langbeinite-type Cs2Ca2Be3F12: theory against experiment

Volume: calculated: DFT-r2SCAN 15.87 Å³/atom | experiment: 15.99 Å³/atom (diffraction)